| compound | symmetry | system | functional | remark | result | measured |
|---|---|---|---|---|---|---|
| AsBr2RbSn2 | P-6m2 | - | DFT-r2SCAN | - | enthalpy of formation -0.82 eV per atom | - |
| 1T-HfS2 | P-3m1 | +2% equibiaxial strain in (0001), other strain components zero | PBE+D3(BJ) | - | mean NN distance 2.552 Å; shortest S–X distance (X in the first shell) 2.552 Å; longest S bond length in the first coordination shell 2.552 Å | - |
| CsLuO6Zr2 | Amm2 | at p = 1.5 GPa | revTPSS | - | directionally averaged hole effective mass (harmonic mean) 1.661 m₀ | - |
| LaYO3 | P3m1 | - | PBE0@PBE | - | computed band-gap energy 6.54 eV | - |
| Sb4NBr | P3m1 | - | rev-vdW-DF2 | - | volumetric mass density 6.404 g/cm³; mean NN distance 2.756 Å; lattice parameter along the a axis 3.816 Å; length of lattice vector c 23.89 Å; average first-shell bond length around the Br site 3.508 Å | - |
| NbTe2 | - | sheet, -1.2% biaxial strain in its plane | PBEsol+SOC | - | near-Fermi-level density of states (DOS, window half-width ≈ 0.2 eV) 1.120 states/eV per atom | - |
| AlGa2In3N6 | Cm | - | SevenNet-l3i5+D3(BJ) (machine-learned potential) | - | atomic volume 13.3 Å³/atom | - |
| O2SeY2 | I4/mmm | - | HSE06@PBE | - | computed band-gap energy 3.18 eV | - |
| Ba2CaO6W | I4/m | - | DFT-PBEsol | - | conduction-band effective mass 0.81 m₀ | - |
| Al6As5GaSb2 | R3m | (0001)-plane biaxial strain: -0.8% | DFT-PBEsol | - | strain perpendicular to the (0001) plane 0.429 % | - |
| hcp Hf | - | - | PBEsol+SOC | - | near-Fermi-level density of states (DOS, window half-width ≈ 0.2 eV) 0.809 states/eV per atom | - |
| HNaO4Se | P2_1/c | in the unit cell of NaHSO4 | SCAN | - | conduction-band effective mass 0.61 m₀ | - |
| Cu2In | P6_3/mmc | in the unit cell of Au2In | DFT (LDA) | - | near-Fermi-level density of states (DOS, window half-width ≈ 0.2 eV) 0.332 states/eV per atom | - |
| HfO6SnSr2 | P4/mcc | - | MS2 | doubtful: it includes the strain energy of another functional's geometry | enthalpy of formation -3.02 eV per atom | - |
| Cd3Hg3MgTe7 | R3m | (0001)-plane biaxial strain: +2% | DFT-PBEsol | - | atomic volume 35.1 Å³/atom | - |
| CGeSn2 | P-4m2 | - | DFT-r2SCAN | - | near-Fermi-level density of states (DOS, window half-width ≈ 0.2 eV) 0.094 states/eV per atom | - |
| Ba3Hf2O9Zr | P4/mmm | - | LAK | doubtful: it includes the strain energy of another functional's geometry | enthalpy of formation -3.73 eV per atom | - |
| Ir2Ni | P-3m1 | - | DFT-r2SCAN | - | near-Fermi-level density of states (DOS, window half-width ≈ 0.2 eV) 1.191 states/eV per atom; mean Fermi velocity ⟨v_F⟩ 4.253 10⁵ m/s | - |
| GeNi3Pd3Si2 | P-6 | - | DFT (LDA) | - | near-Fermi-level density of states (DOS, window half-width ≈ 0.2 eV) 0.262 states/eV per atom | - |
| ordered AlP0.5As0.5 | R3m | (0001)-plane biaxial strain: -3% | PET-OMat-S (machine-learned potential) | - | atomic volume 21.2 Å³/atom | - |
| Cs6CdZnBr10 | I-42m | - | PBE+D3 | - | conduction-band effective mass 0.46 m₀ | - |
| Ge2IrNi7Si6 | Pm | (001)-plane biaxial strain: +2% | DFT-PBE | - | near-Fermi-level density of states (DOS, window half-width ≈ 0.4 eV) 0.303 states/eV per atom; elastic strain energy 8.394 meV/atom; mean in-plane stress (negative in compression) 4.997 GPa | - |
| Ni4B3 | C2/c | +2% biaxial strain in the (001) plane | DFT (LDA) | - | atomic volume 8.2 Å³/atom | unstrained Ni4B3 (C2/c): volume 8.52 Å³/atom (diffraction) |
| SnGe2O6 | C2 | +2% biaxial strain in the (010) plane | DFT (LDA) | doubtful: it relaxed to a cell whose proportions differ from the given one's by over 8% | conduction-band effective mass 0.36 m₀ | - |
| Ga2Ge2Te5 | P-3m1 | - | DFT-r2SCAN | - | near-Fermi-level density of states (DOS, window half-width ≈ 0.2 eV) 0.337 states/eV per atom | - |
| SeTe2Zn3 | P3m1 | - | Stillinger-Weber (force field) | - | bulk elastic modulus 69 GPa | - |
| Pd3Sn | P-6m2 | +2.4% equibiaxial strain in (0001), other strain components zero | revTPSS | - | mean Fermi velocity ⟨v_F⟩ 3.952 10⁵ m/s | - |
| Al10Eu2PrZn2 | Imm2 | - | PBE+U | - | enthalpy of formation -0.32 eV per atom | - |
| HfO3SZr | Pmm2 | in the unit cell of HfZrO3Se | DFT-PBEsol | - | bulk elastic modulus 42 GPa | - |
| ordered Sn0.5Si0.5O2 | P2 | - | DFT-PBEsol | - | enthalpy of formation -2.13 eV per atom | - |
| CdCl6Ge | - | 2D slab | DFT-PBE | - | electron affinity 5.22 eV | - |
| Co2IrTi | P4/mmm | (110)-plane biaxial strain: -1% | DFT-r2SCAN | - | atomic volume 12.1 Å³/atom | - |